Simulation summary

| crystal | symmetry | case | measured | functional | remark | result |
|---|---|---|---|---|---|---|
| KMg2Cd2As3 (10-14) | R-3m | - | - | r2SCAN meta-GGA | on (10−14), N next to Mg, H to As | dissociative chemisorption energy of NH3 with fragments on neighbouring sites at the r²SCAN level -0.03 eV |
| MgCu4In (311) | F-43m | - | - | DFT (PBEsol) | - | specific surface energy 1.4 J m⁻² |
| MgTeO4 | P2/c | - | - | r2SCAN meta-GGA | - | formation energy per atom -1.8 eV atom⁻¹ |
| Cs2AgIn3F12 | R-3m | - | - | r2SCAN+rVV10 | - | net spin moment 0.0 μB per atom |
| Ca3IrZn2 | Pnma | - | - | DFT (PBEsol) | - | formation energy per atom -0.3 eV atom⁻¹ |
| Mg15Si (10-11) | P-6m2 | - | - | r2SCAN meta-GGA | - | specific surface energy 0.7 J m⁻² |
| PdTiTe2 | P-3m1 | - | - | r2SCAN+rVV10 | - | volume per atom 22 Å³/atom |
| Ba2MoO4 | I4/mmm | - | - | r2SCAN+rVV10 | - | net spin moment 0.0 μB per atom |
| Cd4ZnTe5 | R3m | - | - | r2SCAN+rVV10 | - | flatness of the Wulff construction 1; average surface energy γ_avg of the Wulff particle 0.37 J m⁻²; Wulff shape sphericity Ψ 0.905 |
| perovskite BaZrS3 | - | - | band gap 1.83 eV (distorted perovskite, powder, diffuse reflectance and transmittance), band gap 1.73 eV (perovskite, direct, UV-Vis and photoluminescence) | r2SCANh | - | calculated lowest direct bandgap 1.88 eV; calculated band gap with SOC 1.83 eV; crystallographic density Dx 4.30 g/cm³; energy above the lowest-energy combination of other phases -24 meV atom⁻¹ |
| CdAu2SiO4 (111) | I-4 | - | - | r2SCAN meta-GGA | perhaps lowered by a distortion | specific surface energy 0.2 J m⁻² |
| Ti4SnO10 | P-421m | - | - | TASK | - | calculated offset of the lowest direct gap above the band gap from the TASK meta-GGA 0.02 eV |
| CdAlBiTe | R3m | - | - | r2SCAN meta-GGA | - | net spin moment 0.0 μB per atom |
| ZrMoN2 | Pnma | - | - | r2SCAN meta-GGA | - | formation energy of the most stable exchange antisite pair 2.32 eV |
| Tl2TeS4 | P21/c | - | - | r2SCAN meta-GGA | - | electronic contribution to the dielectric constant from r2SCAN 7.82 |
| TbY2Pd | Pnma | (031) surface | - | r2SCAN meta-GGA | - | workfunction 3.3 eV |
| Zr2Rh | I4/mmm | - | Zr2Rh (CuAl2 type): band gap 0 eV (a metal, no gap) | r2SCAN meta-GGA | - | calculated band gap 0.0 eV |
| Lu31YO32(O2)16 | Cm | - | - | HSE06 hybrid DFT | - | calculated band gap with SOC 5.89 eV |
| Zr8C3N2 | C2/m | - | - | r2SCAN meta-GGA | - | volume per atom 16 Å³/atom |
| Mg2SnO4 | P4122 | - | - | the study of doping limits (r2SCAN, against HSE06's band edges) | - | p-type doping limit above the VBM 1.84 eV; n-type doping limit below the CBM 0.12 eV |
| Ca8H | Fm-3m | spin-unpolarized | - | r2SCAN meta-GGA | - | crystallographic density Dx 1.61 g/cm³; cohesion energy 2.18 eV atom⁻¹; DOS at EF 0.794 per eV per atom |
| ScSbTe3 | R3m | gap: HSE06, wavelength: 589, thickness: 500 | - | r2SCAN with independent particles and HSE06's gap, at long wavelengths | - | independent-particle refractive index in the long-wavelength limit 4.24; IPA birefringence Δn(0) in the static limit 0.290 |
| Pb2MgO5 | Cmcm | Na substituting for Mg (Na(Mg)) | - | the study of a defect (r2SCAN, against HSE06's band edges) | - | formation energy of the defect with the Fermi level at mid-gap, under growth conditions that favour it 0.43 eV; defect formation energy at mid-gap on the lowest-energy site under the most favorable growth conditions 0.43 eV |
| ZnSbO2Cl | P21/c | - | - | r2SCAN+rVV10 | - | formation energy per atom -1.5 eV atom⁻¹ |
| RhSbAs | P21/c | - | - | HSE06 with spin-orbit coupling where it matters, at 300 K | - | m*_DOS,h (HSE06) 1.13 m0 |
| TlSc4Se3 | R-3m | - | - | r2SCAN meta-GGA | - | formation energy per atom -1.4 eV atom⁻¹ |
| MnFe2Co3 | P-3m1 | - | - | r2SCAN meta-GGA | - | average surface energy γ_avg of the Wulff particle 2.80 J m⁻²; area fraction of the dominant facet family in the Wulff shape 17 %; flatness of the Wulff construction 1; particle elongation (Gibbs–Wulff construction) 1.01; Wulff shape sphericity Ψ 0.98; energy of formation for a particle 5 nanometres in size 0.019 eV atom⁻¹ |
| Tb2PtZn (10-1) | P21/m | - | - | r2SCAN meta-GGA | - | specific surface energy 1.0 J m⁻² |
| Li2SmAu3 | P4/mmm | - | - | r2SCAN meta-GGA | - | volume per atom 19 Å³/atom |
| Ga5P3Te3 | Pc | - | - | HSE06 hybrid DFT | - | volume per atom 25 Å³/atom |
| Ca8La8Co7Nb8VO48 | P1 | - | - | r2SCAN+U | - | crystallographic density Dx 5.69 g/cm³; energy above the lowest-energy combination of other phases 15 meV atom⁻¹ |
| InGeSe3 | R-3 | - | - | HSE06+D3 | - | calculated band gap 1.4 eV |